DFT results

- Ti₈Si₅Ge₃ in C2/m, #12, -3% biaxial strain in (100), no Poisson relaxation: GGA-PBE strain-induced change in total energy 30.03 meV per atom, ⟨σ∥⟩ (tension positive) -11.31 GPa
- Zr₂Ir in I4/mcm, #140, (001) biaxial strain, ε = -0.5%: r²SCAN out-of-plane strain normal to (001) 0.372 %
- RuS2 in P63/mmc: PBE+D3(BJ) crystallographic density Dx 5.341 g cm⁻³, average nearest-neighbour interatomic distance 2.365 angstrom, cell length a 3.275 angstrom, unit cell dimension c 11.06 angstrom, minimum distance from Ru to any other atom 2.365 angstrom [experiment: RuS2 (pyrite, Pa-3): density = 6.248 g/cm³ (298 K, X-ray diffraction)]
- In3Al2BP6 in Cm: AM05 CBM effective mass 0.41 m0
- LaLuO₃ in Pnma, #62: LDA atomic volume 13.8 A^3/atom
- α-FeF₃: revPBE (remark: not the ground state) maximum site-projected spin moment 4.204 μB [experiment: ordered moment = 4.45 μB (rhombohedral, for Fe, neutron diffraction)]
- Al8AsPSb6 in Amm2: LDA (remark: doubtful) hole eff. mass (directional harmonic avg.) 0.341 m0
- InB2P3 in Imm2: MACE-MPA-0 (machine-learned potential) lowest optical-branch frequency at the BZ center (negative for an imaginary mode) 96.92 cm^-1
- Bi₇AsSe₄ in P3m1, #156, sheared by +4.5% between the [11̄00] and [0001] axes: PBE+D3(BJ) average nearest-neighbour interatomic distance 2.959 angstrom, minimum first-shell distance around Se 2.911 angstrom, maximum first-shell Se–neighbour separation r_max 3.395 angstrom
- Li6MoO6 in R-3: GGA-PBE atomic volume 9.9 A^3/atom
- CaBaHf₂O₆ in Amm2, #38: mBJ CBM effective mass 0.71 m0
- HfTiNbN3 in P3m1: PET-MAD-S 1.6 (machine-learned potential) atomic volume 10.7 A^3/atom
- ZrN in Fm3̄m, #225, with the lattice vectors of InN: PET-OMat-S (machine-learned potential) B0 172 GPa [experiment: unstrained ZrN (Fm-3m): bulk modulus = 248 GPa]
- Cd₂AsI in P3m1, #156: PET-OMat-S (machine-learned potential) atomic volume 30.4 A^3/atom
- AlN, 2D sheet, uniaxial ε = +1.6% along the shortest lattice translation: GGA-PBEsol strain-induced change in total energy 3.671 meV per atom, σ2D (uniaxial, tensile positive) 1.755 N/m
- SnGeO₂ in Cmc2₁, #36: rev-vdW-DF2 calculated Eg (direct) 2.149 eV
- CuBiOTe in P4/nmm, #129, +2% biaxial strain in (100), no Poisson relaxation: r²SCAN (remark: doubtful) density of states within about 0.2 eV of the Fermi energy 0.070 states/eV per atom
- ReSeO6 in P6/mmm: PET-OMAD-S (machine-learned potential) atomic volume 14.2 A^3/atom
- In3Ga2P5 in I-4m2, +2.4% uniaxial strain along [100]: GGA-PBE CBM effective mass 0.05 m0
- HfZrO4 in I-4m2: HSE06 calculated bandgap energy 5.67 eV
- SbNb₂AsO₁₀ in Pm, #6: r²SCAN cell length a 3.855 angstrom, lattice constant b 3.730 angstrom, unit cell dimension c 12.63 angstrom, crystallographic density Dx 4.961 g cm⁻³, average nearest-neighbour interatomic distance 1.864 angstrom, interaxial angle β in the conventional cell 91.98 deg
- W₂Mo₂S₇Se, 2D sheet: GFN1-xTB (tight binding) CBM effective mass 0.50 m0
- Mn₃Ge in Pm3̄n, #223, uniaxial strain ε = +2% along [001]: RPBE density of states within about 0.2 eV of the Fermi energy 1.387 states/eV per atom, spin polarization ratio near the Fermi energy 42.01 %, maximum site-projected spin moment 1.173 μB [experiment: unstrained Mn3Ge (D0_19, P63/mmc): ordered moment = 2.4 μB (for Mn, 77 K, composition Mn3.4Ge)]
- HFeO₂ in Cm, #8: GGA-PBEsol magnetization M 0.00 μB/atom
- NaAuC₂N₂ in R3̄, #148, 7.5 GPa: HSE06 calculated bandgap energy 0.97 eV
- Sn₂CdO₃ in Cmme, #67: LDA atomic volume 16.4 A^3/atom
- Zn₃InAlO₆ in R3m, #160: LDA atomic volume 11.1 A^3/atom
- NbFeCo₃Cu₃ in P4̄m2, #115: PET-OMat-S (machine-learned potential) atomic volume 12.1 A^3/atom
- TaS2, sheet, +4% biaxial strain in its plane: GGA-PBEsol lowest optical-branch frequency at the BZ center (negative for an imaginary mode) 203.4 cm^-1
- β-Ta in P4₂/mnm, #136, (001) biaxial strain, ε = +1%: SevenNet-0 (machine-learned potential) atomic volume 18.8 A^3/atom [experiment: unstrained Ta (P-421m): volume = 18.34 Å³/atom (diffraction)]
- CuPt-ordered InGaAs2 in R3m, -1.5% biaxial strain in the (0001) plane: PBEsol0 calculated bandgap energy 0.75 eV [experiment: Ga0.5In0.5As (alloy, F-43m): band gap = 0.72 eV (polycrystal, 300 K, direct, n = 5e16 to 2.5e18 cm-3, photoconductivity)]
- Bi₂AuCuS₄ in Pm, #6, (001) biaxial strain, ε = +1.5%: PBE0 (remark: doubtful: the step to a band edge, which was taken from another method's bands, may not hold here) calculated bandgap energy 1.44 eV